[PBE0] cubic LuN in Fm-3m: formation energy = -1.88 eV per atom; vs observed: formation enthalpy -72.2 kcal/mol, or -1.57 eV/atom (NaCl type)
[vdW-DF3-opt2] full-Heusler Ni2HfSn in Fm-3m: formation energy = -0.51 eV per atom
[rVV10] wurtzite MgTe in P63mc: formation energy = -0.86 eV per atom; vs observed: formation enthalpy -208 kJ/mol (powder, tabulated experimental enthalpy)
[r2SCAN] half-Heusler MnPtSn in F-43m: formation energy = -0.55 eV per atom
[PBE] KSb in P21/c: formation energy = -0.44 eV per atom; vs observed: formation enthalpy -82.42 kJ/mol (298.15 K, National Bureau of Standards selected value)
[PBE0] Rh2O3 in R-3c: formation energy = -0.92 eV per atom; vs observed: Rh2O3 (phase not stated): formation enthalpy -383 kJ/mol, or -0.7939 eV/atom (298 K)
[r²SCAN-L] rhombohedral Bi2Te3: formation energy = -0.27 eV per atom; vs observed: formation enthalpy -78.24 kJ/mol (298 K)
[HSE06] hexagonal TaB2: formation energy = -0.72 eV per atom; vs observed: formation enthalpy -189 kJ/mol (at 298 K, by fluorine bomb calorimetry)
[revTPSS] huntite-type YAl3(BO3)4: formation energy = -2.86 eV per atom
[optB88-vdW] monoclinic Li2In2GeS6 in Cc: formation energy = -0.84 eV per atom
[SCAN] γ-CsPbI3: formation energy = -1.11 eV per atom; vs observed: formation enthalpy -538.9 kJ/mol (solution calorimetry in DMSO)
[RPBE] D8₈ Mn5Si3: formation energy = -0.35 eV per atom; vs observed: formation enthalpy -231 kJ/mol (298 K)